Calculated properties

Task: estimate the HSE result for Sr6Te2O13 (space group P1).
Answer: calculated band gap 4.26 eV

Task: estimate the DD-r²SCANH with spin-orbit coupling result for orthorhombic germanium(II) sulfide (space group Pnma).
Answer: calculated band gap 1.09 eV
Experimentally, it has a band gap of 1.59 eV (single crystal, room-temperature absorption).

Q: What does HSE give for potassium metatitanate (space group Cmcm)?
A: The calculated band gap is 5.18 eV.

Q: What does an optimally tuned hybrid with spin-orbit coupling give for mercury dichloride (space group P42/mnm)?
A: The calculated band gap is 4.65 eV.
As measured, HgCl2 (Pnma) has an optical gap of 4.45 eV (300 K, optical absorption edge).

Task: estimate the HSE result for CrWO6 (space group P21/c).
Answer: calculated band gap 3.40 eV

Task: estimate the HSE result for Cd23PtSe24 (space group C2/m) (no spin).
Answer: calculated band gap 1.04 eV

Q: What does HSE give for Ti3GeO8 (space group C2/m)?
A: The calculated band gap is 4.08 eV.

Q: What does HSE give for NaVN2 (space group R3)?
A: The calculated band gap is 1.98 eV.

Task: estimate the r²SCAN+D4 result for 1T-germanium ditelluride.
Answer: calculated band gap 0.00 eV
In experiments on GeTe2 (phase not stated), the optical gap is 0.84 eV (film, annealed at 80 °C, partly crystallised, Tauc plot).

Q: What does r²SCAN give for Cs2NaGdHF5 (space group P3m1)?
A: The calculated band gap is 3.87 eV.

Task: estimate the r²SCAN+rVV10 result for VGa2Al (space group I-4m2).
Answer: calculated band gap 0.00 eV

Q: What does DD-RSH-CAM give for aluminum monophosphide (space group Pbca)?
A: The calculated band gap is 3.01 eV.
In experiments on AlP (phase not stated), the band gap is 2.5 eV (at 0 or 4 K).